DFT results

C<sub>28</sub>H<sub>20</sub>N<sub>2</sub>O<sub>4</sub> [No. 15], at a pressure of 3 GPa by HSE06+D3(BJ) → average volume per atom 8.2 Å3/atom [experiment: C28H20N2O4 (C2/c) at ambient pressure: volume = 9.51 Å³/atom (123 K, diffraction)]
Ti3VO8 [C222], -2.25% biaxial strain in the (100) plane by PBEsol → average volume per atom 10.9 Å3/atom
Rh [Fm-3m], +1.2% uniaxial strain along [111] by LDA → average volume per atom 13.3 Å3/atom [experiment: unstrained Rh (Fm-3m): volume = 13.75 Å³/atom (diffraction)]
ordered In<sub>0.5</sub>Ga<sub>0.5</sub>Sb [No. 123], [110] axis strained uniaxially by +3% by r²SCAN → average volume per atom 26.6 Å3/atom
Hf<sub>3</sub>Si<sub>2</sub>O<sub>10</sub> [No. 166] by PBEsol → average volume per atom 9.5 Å3/atom
PuRh<sub>2</sub>Si<sub>2</sub> [No. 139], (100)-plane biaxial strain: +3% by MACE-MPA-0 (machine-learned potential) (remark: not the ground state) → average volume per atom 17.3 Å3/atom
C<sub>3</sub>H<sub>20</sub>N<sub>4</sub>Se<sub>10</sub> [No. 42] by r²SCAN+D3(BJ) → average volume per atom 15.4 Å3/atom
Sn3InN2 [P63/mmc], at 16 GPa by PET-OMAD-S (machine-learned potential) → average volume per atom 15.5 Å3/atom
hedenbergite (CaFeSi<sub>2</sub>O<sub>6</sub>), treated as non-magnetic by PBEsol → average volume per atom 10.5 Å3/atom [experiment: CaFeSi2O6 (C2/c): volume = 11.27 Å³/atom (297 K, diffraction)]
Zr<sub>2</sub>MoSi<sub>2</sub> [No. 12] by r²SCAN+rVV10 → average volume per atom 17.4 Å3/atom
C<sub>3</sub>I<sub>3</sub>Sb<sub>3</sub> [No. 167], at a pressure of 3 GPa by PET-OMat-S+D3(BJ) (machine-learned potential) → average volume per atom 27.4 Å3/atom
cubic GeTe, at a pressure of 4 GPa by PET-OMat-S (machine-learned potential) → average volume per atom 25.1 Å3/atom [experiment: GeTe (Fm-3m) at ambient pressure: volume = 26.81 Å³/atom (diffraction)]
Rh8Co [I4/mmm] by PBEsol (remark: doubtful: the run may have ended in a false, metastable or unconverged electronic or spin state) → average volume per atom 13.2 Å3/atom
Pt<sub>2</sub>Rh<sub>3</sub>Al<sub>5</sub> [No. 123] by r²SCAN → average volume per atom 13.7 Å3/atom
MnRu<sub>4</sub>Pb<sub>3</sub> [No. 139] by r²SCAN → average volume per atom 17.0 Å3/atom
ordered Ta<sub>0.5</sub>Nb<sub>0.5</sub>WRu<sub>2</sub>Co<sub>4</sub> [No. 107] by r²SCAN → average volume per atom 12.5 Å3/atom